DFT results

compound; space group; case; experiment; method; remark; result
VPt₂S₆; P3̄m1; under an applied pressure of 8 GPa; -; DFT (LDA); -; magnetic moment 0.13 μ_B/atom
Cu2ZnGeS4; Ama2; -; Cu2ZnGeS4 (I-4): refractive index 2.65 (at 886 nm, variable-angle spectroscopic ellipsometry); DFT (PBEsol); -; "energy at which optical absorption first reaches 10 per micrometre 1.333 eV; reflectance at 589 nm 28.57 %; index of refraction at 589 nm 3.029; 589 nm extinction coefficient 0.854; index of refraction at 193 nm 2.288; 193 nm extinction coefficient 2.096"
CaNi₂Pd₂Ga₆; Amm2; -; -; r²SCAN+rVV10; -; electronic density of states near the Fermi level (within about 0.4 eV) 0.358 states/eV per atom
Sc2AlGaN4; Pm; at 20 GPa; -; SCAN+rVV10; -; CBM effective mass 0.60 m_0
Pt₃PdNi₄; Pmm2; -; -; DFT (PBEsol); -; "polycrystalline longitudinal sound velocity 4.844 km/s; polycrystalline transverse sound velocity 2.364 km/s; Debye temperature Θ_D from the average sound velocity 337.6 K"
C10H8N2O2Te; P-1; -; -; rVV10; -; calculated bandgap energy 1.60 eV
W₂IrRh₃Al₂; Fmm2; -; -; DFT (PBEsol); -; atomic volume 13.8 A^3/atom
Y₆WSe₁₂; R3̄; -; -; hybrid DFT (HSE06); -; calculated bandgap energy 0.75 eV
CoNi; R3̄m; -; -; EAM (force field); -; atomic volume 11.2 A^3/atom
tetra-auricupride (AuCu); -; +0.8% axial strain in the [110] direction; -; DFT (r2SCAN); -; average lateral strain -0.335 %
Sb₃Se₃O; P6₃/m; cell parameters taken from Bi₃Se₃O; -; OFR2; doubtful; electronic density of states near the Fermi level (within about 0.4 eV) 0.275 states/eV per atom
NbMoWReSe₈; Pmm2; -; -; HSE12; -; calculated bandgap energy 0.00 eV